First-principles data

Q: What does r2SCAN give for Al₂GeSiAs₂O₁₂ (space group Cmm2)?
A: The average volume per atom is 8.8 Å³/atom.

Q: What does r²SCAN+rVV10 give for BaHgTe2 (space group Pca21)?
A: The shear modulus μ is 9 GPa and the E-modulus is 24 GPa.

Q: What does r2SCAN give for the (211) facet of Er-Pt compound ErPt₃ (space group Pm3̄m)?
A: The electron work function is 4.28 eV.

Task: estimate the HSE06 with spin-orbit coupling where it matters, at 300 K result for cadmium beryllium telluride (Cd₂BeTe₃) (space group Cc).
Answer: hole density-of-states effective mass (HSE06) 0.58 m0

Q: What does PBEsol give for the (0001) facet of Zr-Ta-Be-Ga compound Zr₃Ta₂BeGa₃ (space group P6₃/mcm)?
A: The E_surf is 2.31 J m⁻².

Task: estimate the r²SCAN+rVV10 result for barium calcium molybdenum oxide (Ba₂CaMoO₆) (space group I4/m).
Answer: formation enthalpy -3.03 eV per atom

Q: What does r²SCAN+rVV10 give for Cs₄CdSb₄As₁₀ (space group C2)?
A: The average volume per atom is 39.8 Å³/atom.

Task: estimate the r²SCAN+rVV10 result for Ag₂CdSnSe₂S₂ (space group P2₁).
Answer: formation enthalpy -0.41 eV per atom

Q: What does r2SCAN give for the (011) facet of Na₇O₂(PO₄) (space group P2₁)?
A: The E_surf is 0.50 J m⁻².

Q: What does r2SCAN give for Ti₂Mo₂Rh₂C₂N (space group P6₃mc) (NM calculation)?
A: The average volume per atom is 11.6 Å³/atom.

Task: estimate the HSE06 result for KDyTe2 (space group R-3m) (remark: 4f levels left out).
Answer: theoretical minimum direct band gap 2.97 eV and theoretical band gap in the presence of spin-orbit coupling 1.60 eV

Task: estimate the an estimate of Ce³⁺'s light (PBEsol ΔSCF and a learned potential's force constants) result for gadolinium lutetium scandium oxide (Gd₄LuSc₃O₁₂) (space group P1̄) (site: Gd1).
Answer: estimated ΔE_Stokes(Ce³⁺) 0.38 eV and estimated FWHM of each of the two Ce³⁺ emission bands at 300 K 266 meV

Q: What does r2SCAN give for the He interstitial (Heᵢ) in barium tantalum carbide (BaTa₁₀C₉) (space group P4/mmm)?
A: The binding energy (BE) of one additional He atom is -0.29 eV, the lattice volume expansion due to a single helium interstitial is 0.1 Å³ and the net cell magnetic moment change ΔM for one added He atom is 0.00 μB.

Task: estimate the r2SCAN result for the He interstitial (Heᵢ) in Ti-Pt-Au-Al compound Ti₂Pt₃AuAl₁₄ (space group P4mm) (remark: in a cell of 40 atoms).
Answer: binding energy (BE) of one additional He atom -1.21 eV and lattice volume expansion due to a single helium interstitial 3.7 Å³

Q: What does RPBE give for the (01-11) surface of Mn2Rh2Sb (space group P-3m1)?
A: The O adsorption energy (RPBE) is -0.29 eV, the RPBE adsorption energy of CO is -1.41 eV and the DFT-RPBE adsorption energy of atomic oxygen minus that of CO is 1.12 eV.

Task: estimate the r2SCAN result for lithium beryllium antimonide (LiBeSb) (space group F4̄3m).
Answer: total magnetic moment per atom 0.00 μB per atom